DFT results

PtSnHfSe6 (R3), -2.4% biaxial strain parallel to (0001) by HSE06+D3(BJ) -> theoretical bandgap 1.30 eV
Sc2Ag3 (I4/mmm), at 5 GPa by DFT-PBEsol -> mean atomic volume 17.8 Å³ per atom
BiZn4CsAs2 (P4/mmm) by HISS+SOC (remark: without LO-TO splitting) -> highest phonon wavenumber at q = 0 (without LO–TO splitting) 220 cm^-1
IrNbTaHf (F-43m) by DFT-PBEsol -> near-Fermi-level density of states (DOS, window half-width ≈ 0.2 eV) 0.785 states/eV per atom, ⟨v_F⟩ 3.579 10⁵ m/s, G_Hill 87.79 GPa, Young's modulus E in the Hill approximation 232.3 GPa, C11 356.6 GPa, C12 150.5 GPa
PtSnO4 (I4_1md) by SevenNet-l3i5 (machine-learned potential) (remark: without LO-TO splitting) -> highest phonon wavenumber at q = 0 (without LO–TO splitting) 725 cm^-1
InScAg2Br6 (R3) by DFT-r2SCAN -> mean atomic volume 30.0 Å³ per atom
ScK2RbCl6 (R-3) by rSCAN (remark: doubtful: it includes the strain energy of another functional's geometry) -> enthalpy of mixing ΔH_mix from the R-3 end members K3ScCl6 and Rb3ScCl6 8.161 meV/atom
Ni2Al3 (Cmmm) by TM (remark: doubtful: it includes the strain energy of another functional's geometry) -> formation energy -0.49 eV atom⁻¹ [measured: Ni2Al3 (hexagonal, P-3m1): formation enthalpy -282.4 kJ/mol (298 K)]
ordered PbSe1.5S0.5 (Pm) by PET-OMat-S (machine-learned potential) -> formation energy -0.29 eV atom⁻¹
Fe3SnGe2 (P6/mmm), -1.5% [11-20] uniaxial strain by rev-vdW-DF2 -> magnetization M 0.65 μB/atom
indium niobate (F-43m) by DFT-PBEsol -> mean atomic volume 29.3 Å³ per atom [measured: InNbO4 (P2/c): volume 11.96 Å³/atom (diffraction)]
ordered Hf0.5Zr0.5N (I4_1/amd) by DFT-HSE06 -> theoretical bandgap 0.00 eV